DFT results

According to WC, intermetallic Co2NiSn (space group P4/mmm, #123) (constrained to the Pd2NiSn lattice) has a magnetization M of 0.6 Bohr magnetons per atom.
At the vdW-DF2 level, CrCu2Se4Si (space group Pmn2_1, #31) (+1.2% biaxial strain parallel to (100)) shows a magnetization M of 0.5 Bohr magnetons per atom.
According to DFT (LDA), intermetallic Be5Fe (space group F-43m, #216) (-3% [001] uniaxial strain) has a magnetization M of 0.2 Bohr magnetons per atom.
According to PBEsol+U, LaMnSbO6 (space group P312) (at 9 GPa) has a magnetization M of 0.3 Bohr magnetons per atom.
At the rMGGAC level, CaMn2O5 (calcium manganese oxide) (space group Pmmn, #59) (+3% [001] uniaxial strain) shows a magnetization M of 0.0 Bohr magnetons per atom.
At the DFT-r2SCAN level, intermetallic LaGdNi4Ga2 (space group P-6m2, #187) (at 4 GPa) shows a magnetization M of 0.9 Bohr magnetons per atom.
According to PBEsol+SOC, intermetallic LuCo (space group R-3m, #166) has a magnetization M of 0.3 Bohr magnetons per atom.
According to DFT-PBEsol, Mn2Co5Si (manganese cobalt silicide) (space group Pbam, #55) (remark: doubtful: it relaxed to a cell whose proportions differ from the given one's by over 8%) has a magnetization M of 0.9 Bohr magnetons per atom.
According to DFT-HSE06, Na2AlNiO4 (sodium aluminum nickel oxide) (space group P2/m, #10) (remark: not the ground state) has a magnetization M of 0.0 Bohr magnetons per atom.
According to HSEsol, YbFeIn2 (space group Cmcm) has a magnetization M of 0.7 Bohr magnetons per atom.
At the r2SCAN0 level, alpha-oxygen (O) (-4.5% biaxial strain parallel to (100)) shows a magnetization M of 1.0 Bohr magnetons per atom.
According to HSE12s, intermetallic CoAgNi6 (space group P2/m, #10) has a magnetization M of 1.0 Bohr magnetons per atom.
According to DFT-r2SCAN, Th3P4-type Sb4U3 (+0.8% biaxial strain parallel to (111)) has a magnetization M of 0.9 Bohr magnetons per atom. As measured, unstrained Sb4U3 (Th3P4 type, I-43d) has a saturation moment per atom of 0.669 μB.
At the DFT-HSE06 level, Fe6GaTl (space group P4/mmm) (+1.5% biaxial strain in the (001) plane, other dimensions held) shows a magnetization M of 2.1 Bohr magnetons per atom.
According to WC, intermetallic CoPt (space group P4/nmm, #129) has a magnetization M of 1.0 Bohr magnetons per atom. In experiments on CoPt (P4/mmm), the saturation moment per atom is 1.2 μB (magnetization).
According to LDA+U, Br2OPu2S (space group P-4m2, #115) has a magnetization M of 1.7 Bohr magnetons per atom.
At the rMS-RPBEl level, intermetallic RuCoCuAl (space group P4mm, #99) (under +6.75% shear between [001] and [110]) shows a magnetization M of 0.5 Bohr magnetons per atom.
According to DFT-HSE06, intermetallic IrNi6Au (space group P4/mmm, #123) (constrained to the IrNi6Cu lattice) has a magnetization M of 0.8 Bohr magnetons per atom.
At the mBJ level, Cs2ReF6 (space group P-3m1) (+1.5% biaxial strain in the (0001) plane) shows a magnetization M of 0.3 Bohr magnetons per atom.
At the DFT-PBEsol level, intermetallic UPdBi2 (space group P4/nmm, #129) shows a magnetization M of 0.0 Bohr magnetons per atom.
At the optB88-vdW level, IrLaO6Sb (space group P-31m, #162) shows a magnetization M of 0.1 Bohr magnetons per atom.
According to DFT (LDA), intermetallic NbMn8Ni3 (space group P3m1, #156) has a magnetization M of 0.0 Bohr magnetons per atom.
At the DFT-PBEsol level, intermetallic CoNi4 (space group I4/m, #87) (under +1.5% shear between [110] and [001]) shows a magnetization M of 0.8 Bohr magnetons per atom.
According to HSEsol, Cu3Ge4O12Sr (space group Im-3, #204) (+2% biaxial strain parallel to (001)) has a magnetization M of 0.1 Bohr magnetons per atom.
According to DFT-r2SCAN, intermetallic MnCo2Mg3 (space group P4/mmm, #123) has a magnetization M of 1.2 Bohr magnetons per atom.
At the DFT-PBEsol level, Ni2GeO4 (space group Fd-3m) (+3% uniaxial strain along [110], other dimensions held) shows a magnetization M of 0.6 Bohr magnetons per atom.
According to DFT (LDA), intermetallic MnFe8Ni3 (space group Pmmm, #47) has a magnetization M of 2.0 Bohr magnetons per atom.
At the DFT-r2SCAN level, intermetallic VFe8 (space group I4/mmm, #139) (remark: doubtful) shows a magnetization M of 1.9 Bohr magnetons per atom.
At the DFT (LDA) level, intermetallic Ni5Pd (space group P4/mmm, #123) (in the ferromagnetic phase) shows a magnetization M of 0.5 Bohr magnetons per atom.
At the BEEF-vdW level, Co3AgSn3 (space group Cm) shows a magnetization M of 0.3 Bohr magnetons per atom.
At the DFT-r2SCAN level, spinel Cr2CuTe4 (all spins aligned parallel) shows a magnetization M of 0.8 Bohr magnetons per atom. Measurements on Cr2CuTe4 (spinel, Fd-3m) find a saturation moment per atom of 0.704 μB (4 K).
At the DFT-r2SCAN level, Cu3O12Si4Sr (space group Im-3, #204) shows a magnetization M of 0.1 Bohr magnetons per atom.